Calculated properties

## Hf3S4Se2 (P-3m1, no. 164), shear strain of +1.5% between the [0001] and [1-100] directions
r²SCAN+rVV10 results
calculated Eg^dir: 1.260 eV

## baddeleyite (O2Zr), +1% strain applied along the [010] axis
DFT-PBEsol results
maximum first-shell bond length around oxygen: 2.255 Å
average lateral strain: -0.481 %

## CuC6 (P6/mmm)
DFT-PBEsol results
formation energy per atom: 0.41 eV per atom

## A-La2O3
r²SCAN+D4 results
remark: without LO-TO splitting
highest optical phonon frequency at Γ: 445 cm⁻¹
experiment: highest zone-centre phonon 408 cm⁻¹ (single crystal, Raman spectroscopy)

## zinc-blende AlP (F-43m), +2% biaxial strain in the (111) plane
GFN1-xTB (tight binding) results
energy difference ΔE with respect to the unstrained lattice: 7.307 meV per atom
avg. in-plane stress (+ = tension): 2.701 GPa

## CCrTe (Cmc21, no. 36), lattice parameters set to MoCTe values
PBE+D3(BJ) results
average nearest-neighbour interatomic distance: 2.133 Å
mean bond length between the Cr site and its 4 nearest neighbours: 2.117 Å

## ordered Hf0.6Zr0.4C (C2/m, no. 12)
PET-OMat-S (machine-learned potential) results
average volume per atom: 12.7 Å³ per atom

## Ga2In2SeTe5, sheet
PW91 results
calculated Eg: 0.30 eV